At the HISS level, ZrSc2CaO6 in R-3 (remark: doubtful) shows a conduction-band effective mass of 1.31 m₀.
According to PBEsol+D3(BJ), Hg7S2Se2Te3 in R3m (remark: doubtful: it includes the strain energy of another functional's geometry) has a heat of formation of -0.08 eV per atom.
At the optB86b-vdW level, AgYBaS2Te in Cmcm (remark: doubtful: it includes the strain energy of another functional's geometry) shows a heat of formation of -1.58 eV per atom.
At the PET-MAD-S 1.6 (machine-learned potential) level, Mg2SeTe in P3m1 (+2.25% shear strain between [0001] and [1-100]) shows an average lattice thermal conductivity at 300 K of 10.98 W/m-K, a lattice contribution to the thermal conductivity normal to the c axis at 300 K of 11.59 W/m-K, a c-axis phonon thermal conductivity κph at T = 300 K of 9.763 W/m-K and a κl,avg (300 K, no isotope scattering) of 11.62 W/m-K.
At the PET-OMat-S (machine-learned potential) level, RbNaGe2H6 in Pm (remark: doubtful: it relaxed to a cell whose proportions differ from the given one's by over 8%; without LO-TO splitting) shows a maximum zone-center phonon frequency (no LO-TO splitting) of 1778 cm-1.
According to HSE06, W3Rh in Pm-3n has a heat of formation of 0.11 eV per atom.
According to SevenNet-l3i5 (machine-learned potential), SnO2 (stannic oxide) in Pbca (+0.5% biaxial strain in the (001) plane) has an average volume per atom of 11.5 A^3/atom. In the lab, unstrained SnO2 (P42/mnm) shows a volume of 11.91 Å³/atom (diffraction).
According to r2SCAN+rVV10, theta-aluminium oxide (-1.5% uniaxial strain along [010], other dimensions held) has a strain energy Es of 2.914 meV atom⁻¹ and a tension-positive uniaxial stress of -6.779 GPa.
According to HSE06, Zn3Hg2Pt in P4/mmm has a heat of formation of -0.16 eV per atom.
According to PET-MAD-S 1.6 (machine-learned potential), GaCd2NaS4 in I-42m has an average volume per atom of 24.2 A^3/atom.
At the PBEsol level, Cd2YAsO6 in R3 shows an elastic stiffness coefficient c13 of 111.1 GPa, an elastic stiffness coefficient c33 of 175.1 GPa, an elastic stiffness coefficient c44 of 77.53 GPa, a ν_VRH of 0.304, an aggregate compressional wave velocity VP of 6.157 km s⁻¹ and a polycrystalline shear wave velocity of 3.269 km s⁻¹.
At the HSE06+D3 level, NaH2N in P-421m (-1.5% biaxial strain in the (001) plane) shows a lowest Γ-point phonon frequency excluding acoustic modes (imaginary reported as negative) of 142.4 cm-1.